crystal	symmetry	system	functional	mean atomic volume [Å3/atom]	experimental value
ordered In₀.₂Ga₀.₈As₀.₂Sb₀.₈	No. 160	-	PET-MAD-S 1.6 (machine-learned potential)	28.9	-
Sr2ZrTiO6	P4/mmm	-	DFT-PBE	13.5	-
O3 Y2	No. 167	-	DFT-PBE	14.8	O3 Y2 (Ia-3): volume 14.89 Å³/atom (diffraction)
chalcopyrite AgGaS₂	No. 122	-	DFT-r2SCAN	21.5	volume 21.15 Å³/atom (diffraction)
Fe6 Se8 Sm1	No. 148	-	DFT-PBE	18.2	-
Al3PAsSb	Cm	-	DFT-PBEsol	24.0	-
CoNi3Si8	Pmmm	+1% biaxial strain in the (001) plane	GFN1-xTB (tight binding)	14.7	-
B1 GeC	-	-	DFT-PBEsol	10.2	-
ZrTiO4	I-4m2	-2.4% uniaxial strain along [110]	rigid-ion Morse (force field)	12.8	-
ordered Ca₀.₅Sr₀.₅Hg	No. 225	-	PBE+rVV10L	29.2	-
ordered Hf₀.₅Zr₀.₅Cl₄	No. 3	-	PET-OMAD-S+D3(BJ) (machine-learned potential)	25.5	-
ordered AlTe₀.₅Se₀.₅	No. 186	-	r²SCAN+D3(BJ)	28.0	-
Bi1 Hf2 Li1 O6	No. 225	-	DFT (LDA)	13.1	-
ordered WS₁.₇₅Se₀.₂₅	No. 156	-3% uniaxial strain parallel to [11-20]	MACE-MPA-0+D3(BJ) (machine-learned potential)	17.9	-
Al2 O8 Sb1 Ta1	No. 8	-	DFT-PBE	12.3	-
Cd1 Mg1 O6 Zn4	No. 10	+0.8% (001) biaxial strain	DFT-PBEsol	10.4	-
Ca1 Pb3	No. 221	-	DFT-PBE	30.5	volume 29.25 Å³/atom (diffraction)
cubic Laves phase YIr₂	-	-	MACE-MPA-0 (machine-learned potential)	18.2	volume 17.75 Å³/atom (diffraction)
smithsonite (ZnCO3)	R-3c	+1.5% biaxial strain in the (0001) plane	DFT-PBEsol	9.5	unstrained ZnCO3 (R-3c): volume 9.39 Å³/atom (diffraction)
Co2 O5 Sr2	No. 123	-	SevenNet-l3i5 (machine-learned potential)	13.0	Co2 O5 Sr2 (Ima2): volume 13.36 Å³/atom (diffraction)
CsRbAu2	P4/mmm	-	DFT-PBE	39.3	-
I3 P1	No. 148	at 4 GPa	r²SCAN+D3(BJ)	30.8	-
As4 O4 Se1 Te1	No. 12	-	DFT-PBE	19.2	-
B1 C1 V1	No. 187	+2.4% (11-20) biaxial strain	DFT (LDA)	7.5	-